DFT results

PBEsol gives Ge$_2$CO$_6$ (space group No. 5) (shear strain of +1.5% between the [010] and [100] directions) a hole mass (harmonic mean over directions) of 3.599 m_e, an energy relative to the unstrained cell of 0.264 meV/atom and a shear stress of 0.510 GPa. LDA gives Sn$_2$VS$_3$Se$_3$ (space group No. 156) (uniaxial strain ε = -1.2% along [1$\bar{1}$00]) a density of states within about 0.2 eV of the Fermi level of 0.261 states/eV per atom, a spin polarisation near the Fermi level of 67.06 % and a largest spin moment on one atom of 1.106 μB. PBEsol gives CrNaTeS$_4$ (space group No. 10) (uniaxial strain ε = -4.5% along [010]) a largest spin moment on one atom of 2.663 μB. PBE+D3(BJ) predicts that PtSTe (space group No. 8) has a density of 9.242 g/cm³, a mean distance to the nearest neighbour of 2.502 Å, a lattice constant a of 10.16 Å, a lattice constant b of 7.617 Å, a lattice constant c of 8.289 Å and a β of the conventional cell of 127.3 °. GLLB-SC gives SnTiS$_4$ (space group No. 156) (external pressure of 1.5 GPa) a mean electron effective mass of 0.73 electron masses. As measured, Bi2MnCa (P4/nmm) has an ordered moment of 3.73 μB (for Mn, 10 K, neutron powder diffraction). LDA (VWN) gives Bi$_2$MnCa (space group No. 129) a density of states within about 0.2 eV of the Fermi level of 0.387 states/eV per atom and a largest spin moment on one atom of 3.566 μB. MACE-MPA-0 (machine-learned potential) predicts that V$_4$C (space group No. 221) has a formation energy of -0.13 eV per atom. PBE predicts that In$_7$PAs$_3$Sb$_3$ (space group No. 44) (-3% (001) biaxial strain) has a lattice constant a of 4.361 Å, a lattice constant b of 4.361 Å, a lattice constant c of 45.70 Å, a density of 5.443 g/cm³, a mean distance to the nearest neighbour of 2.693 Å and a shortest distance from As to its first shell of neighbours of 2.676 Å. r2SCAN gives ordered Sn$_{0.5}$Ge$_{0.5}$O$_2$ (space group No. 166) (lattice parameters set to SnSiO$_4$ values) a mean distance to the nearest neighbour of 1.713 Å and a mean distance from the Ge site to its 4 nearest neighbours of 1.668 Å. PET-MAD-S 1.6 (machine-learned potential) gives Li$_4$AsF (space group No. 166) an elastic constant C11 of 74.56 GPa, an elastic constant C12 of 22.15 GPa, an elastic constant C13 of 30.34 GPa, an elastic constant C33 of 79.65 GPa and an elastic constant C44 of 26.35 GPa. In experiments on unstrained In0.5Ga0.5P (alloy, F-43m), the band gap is 1.85 eV (direct). GW (G0W0 from PBE) predicts that ordered In$_{0.5}$Ga$_{0.5}$P (space group No. 156) (-1.6% (0001) biaxial strain) has a calculated smallest direct gap of 1.420 eV. rev-vdW-DF2 gives FePTe$_3$ (space group No. 12) a volume of 24.3 Å³ per atom. LDA predicts that Fe$_4$NiCo$_3$ (space group No. 229) has a density of states within about 0.2 eV of the Fermi level of 1.221 states/eV per atom, a spin polarisation near the Fermi level of -74.13 % and a largest spin moment on one atom of 2.639 μB. SevenNet-0 (machine-learned potential) gives LiY3Pd2Zn2 (space group R-3m) an elastic constant C44 of 19.46 GPa. In the lab, unstrained GeO2 (rutile-type, P42/mnm) shows a highest zone-centre phonon of 873 cm⁻¹ (300 K, micro-Raman spectroscopy). PET-OMAD-S (machine-learned potential) gives rutile GeO$_2$ (uniaxial strain ε = -1.2% along [001]) (remark: without LO-TO splitting) a highest zone-center phonon frequency of 813 cm⁻¹. PET-OMat-S (machine-learned potential) gives Mg$_3$YSi$_2$ (space group No. 191) a volume of 20.6 Å³ per atom.